DFT results

formula & symmetry & system & functional & remark & result & measured \\
\hline
monoclinic ClO$_{3}$RbRe & P2$_{1}$/m & - & DFT-PBEsol & doubtful: it relaxed to a cell whose proportions differ from the given one's by over 8% & net magnetization 0.02 μB per atom & - \\
cubic cesium lead trifluoride & Pm$\bar{3}$m & - & DFT (LDA) & - & hole conductivity effective mass (directional harmonic mean) 0.273 m_e & - \\
monoclinic HfS$_{2}$Se$_{2}$Sn & C2/m & - & DFT-HSE06 & doubtful & calculated band gap 0.30 eV & - \\
tetragonal In$_{2}$O$_{8}$Zn$_{5}$ & I$\bar{4}$m2 & - & DFT-HSE06 & - & formation enthalpy -1.42 eV per atom & - \\
AgAlO2 & P63/mmc & -1.2% biaxial strain in the (11-20) plane & DFT-PBEsol & - & volume per atom 10.8 Å³ per atom & unstrained AgAlO2 (P63/mmc): volume 11.09 Å³/atom (diffraction) \\
rhombohedral Al$_{4}$NiRh$_{2}$ & R$\bar{3}$m & - & DFT-PBEsol & - & bulk modulus K 164 GPa & - \\
trigonal Ge$_{4}$Ir & P3$_{1}$21 & - & DFT-r2SCAN & - & volume per atom 17.5 Å³ per atom & - \\
tetragonal GePtTi & P4/nmm & - & DFT-r2SCAN & - & formation enthalpy -0.62 eV per atom & - \\
monoclinic CoFe$_{5}$ & P2/m & - & DFT-r2SCAN & doubtful: it includes the strain energy of another functional's geometry & formation enthalpy -0.06 eV per atom & - \\
monoclinic C$_{12}$H$_{12}$S$_{4}$ & P2$_{1}$/c & - & TASK & - & hole conductivity effective mass (directional harmonic mean) 0.886 m_e & - \\
CdZn4Se3Te2 & Cm & +1.6% biaxial strain in the (001) plane & Stillinger-Weber (force field) & - & energy relative to the unstrained structure 4.318 meV/atom; average in-plane stress (tensile positive) 1.603 GPa & - \\
monoclinic HfS$_{5}$TeW$_{2}$ & Cm & - & vdW-DF2 & - & volume per atom 23.6 Å³ per atom & - \\
wurtzite indium(III) arsenide & P6$_{3}$mc & uniaxial strain ε = +3% along [0001] & PBE0 & doubtful: the result may have an error that comes from the set-up or the analysis & volume per atom 28.7 Å³ per atom & unstrained InAs (F-43m): volume 27.79 Å³/atom (diffraction) \\
hexagonal CaH$_{6}$LuNa & P$\bar{6}$ & - & PBEsol+D3(BJ) & - & hole conductivity effective mass (directional harmonic mean) 1.432 m_e & - \\
rhombohedral Ni$_{7}$W$_{6}$ & R$\bar{3}$m & +1% (0001) biaxial strain & DFT-r2SCAN & - & length of lattice vector a 4.771 angstrom; unit cell dimension c 25.50 angstrom; volumetric mass density 15.00 g/cc; mean NN distance 2.475 angstrom; shortest Ni–X distance (X in the first shell) 2.369 angstrom; d$_{max}$ from Ni to its first coordination shell 2.879 angstrom & - \\
tetragonal CaInZn$_{3}$ & I4mm & -1% (100) biaxial strain & MACE-MPA-0 (machine-learned potential) & - & volume per atom 21.2 Å³ per atom & - \\